Simulation summary

## A15 Nb3Al in Pm-3n
r²SCAN0 results
lattice parameter a: 5.183 Å
experiment: a = 5.182 Å (polycrystal, X-ray diffraction)

## Cr3Si in Pm-3n
HSE06 results
remark: in the listed cell's axes, as a mean over any domains of the calculated R-3c structure
elastic stiffness constant C11: 175 GPa
elastic stiffness constant C12: 57.5 GPa
elastic stiffness constant C13: 57.5 GPa
elastic stiffness constant C33: 175 GPa
elastic stiffness constant C44: 82.6 GPa
elastic stiffness constant C66: 82.6 GPa
experiment: C11 416 GPa, C12 98.7 GPa, C44 128.7 GPa (single crystal, ultrasonic wave speeds)

## braunite (Mn7SiO12)
r²SCAN+D3 results
remark: D3 may have made this false
ΔHf: -2.27 eV per atom
experiment: formation enthalpy -4260 kJ/mol (braunite, 298.15 K)

## β-K2SO4-type Tl2SeO4
HSE06 results
remark: it relaxed far from the starting structure
theoretical minimum vertical gap between the valence and conduction bands: 4.80 eV

## CuAu-I-type MnPt
PBE results
average volume per atom: 14.6 Å³ per atom
experiment: volume 14.66 Å³/atom (diffraction)

## chalcopyrite ZnGeAs2 in I-42d, structure from r2SCAN relaxation
TASK results
theoretical minimum vertical gap between the valence and conduction bands: 1.04 eV
experiment: band gap 1.15 eV (chalcopyrite, 300 K)

## B2 ZrIr
B3LYP results
lattice parameter a: 3.326 Å
experiment: a = 3.318 Å (diffraction)

## H3PO4 in P2_1/c
PBE results
theoretical minimum vertical gap between the valence and conduction bands: 5.91 eV

## Rb2TeI6 in Fm-3m
vdW-DF2 results
lattice parameter a: 12.018 Å

## B6P in R-3m
rVV10 results
longitudinal acoustic velocity (vL): 13.3 km s⁻¹
transverse acoustic velocity: 8.65 km s⁻¹
θ_Debye: 1367 K
experiment: Debye temperature 1160 K (boron carbide type, from elastic constants, sound velocities)

## MgCu2-type ScAl2
HSE06+D3 results
average volume per atom: 17.2 Å³ per atom

## AsSeI in P2_1/c
vdW-DF2 results
ΔHf: -0.16 eV per atom

## Cu2SnS3 in Cc
r²SCAN+D3 results
lattice parameter a: 6.605 Å
lattice parameter b: 11.434 Å
cell parameter along the c axis: 6.625 Å
β: 109.64 degrees
experiment: a = 6.653, b = 11.537, c = 6.665 Å (single crystal, single-crystal X-ray diffraction, on the paper's own axes)

## 6H-B phase of Ba3NiSb2O9, structure from r2SCAN relaxation
PBEsol+U results
remark: on the structure from r²SCAN, of the electrons alone, at long wavelengths
real part of the refractive index: 2.19
birefringence magnitude: 0.0518

## zinc-blende GaP in F-43m, structure from r2SCAN relaxation
PBE0 results
theoretical minimum vertical gap between the valence and conduction bands: 3.44 eV
experiment: smallest direct gap 2.78 eV (298 K, at zone centre)

## rock-salt CaSe in Fm-3m
r2SCAN results
crystal cohesive energy: 4.64 eV per atom
experiment: cohesive energy 185 kcal/mol

## NaInO2 in R-3m
r2SCAN results
ΔHf: -1.88 eV per atom

## antifluorite Be2B in Fm-3m
r²SCAN+D4 results
G (polycrystalline average): 121 GPa
Young's modulus of a randomly oriented polycrystal: 287 GPa
ν (polycrystalline): 0.182
elastic stiffness constant C11: 274 GPa
elastic stiffness constant C12: 87.9 GPa
elastic stiffness constant C13: 87.9 GPa
experiment: shear modulus 123 GPa (ceramic, ultrasonic velocity)

## Na2In2SiS6 in Cc
optB86b-vdW results
average volume per atom: 24.8 Å³ per atom
experiment: volume 24.43 Å³/atom (293 K, diffraction)

## BaAl4Se7 in Pc
rVV10 results
lattice parameter a: 7.744 Å
lattice parameter b: 6.609 Å
cell parameter along the c axis: 14.876 Å
β: 121.18 degrees

## SrGa2O4 in P2_1/c
r²SCAN0 results
lattice parameter a: 8.350 Å
lattice parameter b: 8.948 Å
cell parameter along the c axis: 10.638 Å
β: 94.04 degrees

## ZnWO4 in P2/c
HSE06 results
lattice parameter a: 4.697 Å
lattice parameter b: 5.751 Å
cell parameter along the c axis: 4.908 Å
β: 90.83 degrees
experiment: a = 4.68, b = 5.712, c = 4.933 Å (wolframite, powder x-ray diffraction, on the paper's own axes)

## B1 NbC
revTPSS results
K0: 313 GPa
experiment: bulk modulus 300 GPa (ultrasonic)

## HfAu2 in I4/mmm
r2SCAN results
lattice parameter a: 3.547 Å
cell parameter along the c axis: 8.711 Å
experiment: a = 3.527, c = 8.663 Å (MoSi2 type)